First-principles data

In5As4Sb [Imm2] | DFT (PBEsol) | enthalpy of formation -0.16 eV per atom
Y5CS5 [C2/m] | r²SCAN+rVV10 (remark: doubtful: it includes the strain energy of another functional's geometry) | enthalpy of formation -2.18 eV per atom
GaAlNP [Pmc21] | HSE06 hybrid DFT | enthalpy of formation -0.64 eV per atom
TiPd8 [I4/mmm] | HSE06 hybrid DFT (remark: doubtful: it includes the strain energy of another functional's geometry) | enthalpy of formation -0.44 eV per atom
Ge2Si [Cmc2_1] | MACE-MPA-0 (machine-learned potential) | enthalpy of formation 0.01 eV per atom
Ba5Zn4Ga [P4/mmm] | r2SCAN meta-GGA | enthalpy of formation -0.20 eV per atom
UB2O6 [C2/c] | MACE-MPA-0+D3(BJ) (machine-learned potential) | enthalpy of formation -2.85 eV per atom [expt.: formation enthalpy = -2543 kJ/mol (298.15 K, reaction calorimetry)]
Co3Ag2Cu2 [I4mm] | BLYP (remark: doubtful: it includes the strain energy of another functional's geometry) | enthalpy of formation 0.31 eV per atom
HfPt3Pd4 [Immm] | r2SCAN meta-GGA | enthalpy of formation -0.59 eV per atom
NbTi2Mo2S10 [Cm], atomically thin sheet, 1-layer slab | r²SCAN+D3(BJ)-ATM (remark: doubtful: it includes the strain energy of another functional's geometry) | enthalpy of formation -1.13 eV per atom
Li4Ga4S4Te3Se [P1] | r2SCAN meta-GGA | enthalpy of formation -0.99 eV per atom
ScMnGe [Pnma] | HSE06 hybrid DFT (remark: not the ground state) | enthalpy of formation -0.65 eV per atom